Simulation summary

Crystal; Space group; Functional; Result; measured
CsTaV2O8; P21/m; DFT-HSE06; "computed smallest direct band-gap energy E_g,dir 4.27 eV; computed E_g (with SOC) 4.22 eV; computed minimum direct band gap with spin-orbit coupling 4.27 eV"; -
orthorhombic C4H6AgN3; #33; DFT-HSE06; "computed smallest direct band-gap energy E_g,dir 4.92 eV; computed E_g (with SOC) 4.91 eV"; -
C12H16N2OS; P-1; DFT-HSE06; "computed smallest direct band-gap energy E_g,dir 4.22 eV; computed E_g (with SOC) 4.18 eV"; -
YIn3Se4; R-3m; DFT-HSE06; "computed smallest direct band-gap energy E_g,dir 1.04 eV; computed E_g (with SOC) 0.39 eV"; -
triclinic MgP4O6Cl10; #2; DFT-HSE06; "computed smallest direct band-gap energy E_g,dir 5.49 eV; computed E_g (with SOC) 5.48 eV"; -
cubic Mg6RuO8; #225; DFT-HSE06; computed smallest direct band-gap energy E_g,dir 2.08 eV; -
Rb2HfAs2S6; P-3; DFT-HSE06; "computed smallest direct band-gap energy E_g,dir 2.69 eV; computed E_g (with SOC) 2.65 eV; computed minimum direct band gap with spin-orbit coupling 2.68 eV"; -
tetragonal Cs3Pb2I7; #139; r2SCAN+rVV10; "computed smallest direct band-gap energy E_g,dir 1.99 eV; computed E_g (with SOC) 1.04 eV"; -
tetragonal ordered BiOI0.25Cl0.75; #99; DFT-HSE06; "computed smallest direct band-gap energy E_g,dir 3.00 eV; computed E_g (with SOC) 1.96 eV; computed minimum direct band gap with spin-orbit coupling 2.29 eV"; BiOI0.25Cl0.75 (alloy, P4/nmm): band gap 2.24 eV (optical absorption edge)
RbTiSbO4; P21/m; DFT-HSE06; "computed smallest direct band-gap energy E_g,dir 4.38 eV; computed E_g (with SOC) 4.15 eV; computed minimum direct band gap with spin-orbit coupling 4.37 eV"; -
tetragonal Ra2Mn2OSe2F2; #139; DFT-HSE06; "computed smallest direct band-gap energy E_g,dir 3.14 eV; computed E_g (with SOC) 2.61 eV"; -
olivine MgNiSiO4; -; DFT-HSE06; computed smallest direct band-gap energy E_g,dir 5.66 eV; -
tetragonal CsRbSnI4; #107; DFT-HSE06; "computed smallest direct band-gap energy E_g,dir 1.17 eV; computed E_g (with SOC) 0.94 eV; computed minimum direct band gap with spin-orbit coupling 0.94 eV"; -
WO(PO4); C2/c; r2SCAN+U; "computed smallest direct band-gap energy E_g,dir 1.22 eV; computed E_g (with SOC) 1.10 eV"; -
monoclinic LiMo2O3(PO4)2; #11; r2SCAN+U; computed smallest direct band-gap energy E_g,dir 1.48 eV; -
NaInSi2O6 clinopyroxene; -; DFT-HSE06; "computed smallest direct band-gap energy E_g,dir 5.72 eV; computed E_g (with SOC) 5.59 eV"; -